Task: estimate the DFT (PBEsol) result for Cd5In2S8 [I-4m2].
Answer: bulk modulus 45 GPa

Q: What does rVV10 give for InGa7Se6S2 [P3m1] (remark: without LO-TO splitting)?
A: The top zone-centre optical mode is 303 cm⁻¹.

Task: estimate the r2SCAN meta-GGA result for tetragonal TaAlN [#129].
Answer: V/N 13.1 Å^3/atom

Task: estimate the r2SCAN meta-GGA result for Ag2CdGeTe2Se2 [C2] (-1.5% biaxial strain in the (100) plane).
Answer: E_strained − E_unstrained 1.791 meV per atom and direction-averaged in-plane stress σ_ip (positive for tension) -0.665 GPa

Task: estimate the MACE-MPA-0 (machine-learned potential) result for orthorhombic Ti₃O [#65].
Answer: ΔH_f -1.41 eV atom⁻¹

Task: estimate the DFT (PBEsol) result for tetragonal MoRu₂Ni [#123].
Answer: single-crystal elastic constant C13 243.8 GPa, single-crystal elastic constant C33 432.5 GPa, single-crystal elastic constant C44 197.1 GPa, Poisson's ratio (Voigt–Reuss–Hill average) 0.278, polycrystalline P-wave velocity 6.740 km/s and isotropic aggregate V_S 3.739 km/s

Task: estimate the HSE06 hybrid DFT result for rhombohedral NaSrSeCl [#160].
Answer: calculated bandgap energy 3.67 eV

Task: estimate the PBEsol+SOC result for Yb4Sb2O [I4/mmm] (remark: 4f levels left out).
Answer: calculated lowest direct bandgap 0.468 eV

Task: estimate the DFT (PBEsol) result for RuSi [Pnma].
Answer: lowest optical-branch frequency at the BZ center (negative for an imaginary mode) 133.5 cm⁻¹

In experiments on unstrained ZnSe (P63mc), the volume is 22.39 Å³/atom (diffraction).
Q: What does r2SCAN meta-GGA give for wurtzite ZnSe [#186] (-4.5% biaxial strain parallel to (101̄0))?
A: The V/N is 21.6 Å^3/atom.

Task: estimate the DFT (PBEsol) result for foordite (SnNb₂O₆) (-3.6% uniaxial strain parallel to [100]).
Answer: lowest optical-branch frequency at the BZ center (negative for an imaginary mode) 67.15 cm⁻¹, mean electronic dielectric constant ε_∞ 7.039 and orientationally averaged refractive index in the long-wavelength limit 2.653

Task: estimate the DFT (PBEsol) result for orthorhombic Pd₄Al₃ [#71].
Answer: electronic density of states near the Fermi level (within about 0.2 eV) 0.360 states/eV per atom